PN9 (space group R-3); r2SCAN+D3(BJ); calculated smallest direct gap: 3.339 eV
SrBi2O4 (space group C2/m), -3% biaxial strain parallel to (100); HSE06+D3; calculated smallest direct gap: 4.053 eV; energy relative to the unstrained cell: 10.43 meV/atom; mean in-plane stress, positive in tension: -2.609 GPa
Sr2MgO2I2 (space group C2/m), +1% biaxial strain parallel to (001); DFT (PBEsol); calculated smallest direct gap: 3.378 eV
Cd6S2Se3Te (space group Pm), uniaxial [001] strain of +0.8%; HSE06@PBE; calculated smallest direct gap: 1.046 eV
CClF3 (space group Cmc21), external pressure of 1.5 GPa; OFR2; calculated smallest direct gap: 6.997 eV
GaSiSbN4 (space group R3); HSE06 hybrid DFT; calculated smallest direct gap: 2.967 eV; hole mass (harmonic mean over directions): 1.454 m_e
Hf3ZrS2Se6 (space group P3m1); HSE06+D3(BJ); calculated smallest direct gap: 1.776 eV
SrCa3Po4 (space group Pm-3m); HSEsol; calculated smallest direct gap: 2.098 eV; median energy of the optical transitions: 5.053 eV
Sc6UO12 (space group R-3); HSE06 hybrid DFT; calculated smallest direct gap: 4.019 eV
SrAg2SnS3Se (space group P1), +1.5% uniaxial deformation along [010], cell otherwise fixed; r2SCAN meta-GGA (remark: doubtful: a control may not isolate what it is meant to, or may not be quite as described); calculated smallest direct gap: 1.072 eV
Cd7ZnSeTe7 (space group R3m), +2% biaxial strain parallel to (0001); DFT (PBEsol); calculated smallest direct gap: 0.408 eV
K2NbVS4 (space group P-6m2); HSE06 hybrid DFT; calculated smallest direct gap: 0.387 eV
Ga3Al2As5 (space group I-4m2), +2% biaxial strain parallel to (001); HSE06 hybrid DFT (remark: doubtful: the k-mesh, or the interpolation on it, may be too coarse); calculated smallest direct gap: 1.510 eV; vs expt.: Al0.40Ga0.60As (alloy, F-43m): band gap 1.92 eV (film, 296 K, band-edge photoluminescence peak energy, composition by AES)
MgAgAlSe3 (space group Cm), uniaxial [010] strain of -3%; r2SCANh; calculated smallest direct gap: 1.997 eV
Sn4SeS3 (space group Pm), -2.4% biaxial strain parallel to (010); HSE06 hybrid DFT; calculated smallest direct gap: 0.971 eV; vs expt.: SnS0.75Se0.25 (alloy, orthorhombic, Pnma): smallest direct gap 1.2 eV (film, UV-Vis transmission)
orthorhombic tridymite (SiO2) (space group C2221), +2.4% (010) biaxial strain, out-of-plane dimension fixed; r2SCAN meta-GGA; calculated smallest direct gap: 6.233 eV; vs expt.: unstrained SiO2 (P42/mnm): optical gap 8.75 eV (single crystal, 290 K, optical absorption threshold)
Sn2BiScSe2S3 (space group Cm), +3.6% biaxial strain parallel to (001); r2SCAN meta-GGA; calculated smallest direct gap: 0.877 eV
In2Al2STe3 (space group P3m1), +1% biaxial strain parallel to (0001); r2SCANh; calculated smallest direct gap: 1.208 eV
C8H18P2O4 (space group C2/m); HSE06+D3(BJ); calculated smallest direct gap: 5.531 eV
BaSnF6 (space group Fm-3m), +0.8% biaxial strain in the (111) plane; evGW@r2SCAN; calculated smallest direct gap: 11.87 eV
C18H4Cl4N4S4 (space group P-1); SCAN0; calculated smallest direct gap: 2.885 eV
YAl3B2N6 (space group P3m1), external pressure of 10 GPa; r2SCAN meta-GGA; calculated smallest direct gap: 2.404 eV
Ga7AlTeSe7 (space group P3m1); evGW0@PBEsol; calculated smallest direct gap: 1.668 eV
CO2 (space group P21/c); HSE06 hybrid DFT; calculated smallest direct gap: 9.480 eV; hole mass (harmonic mean over directions): 3.395 m_e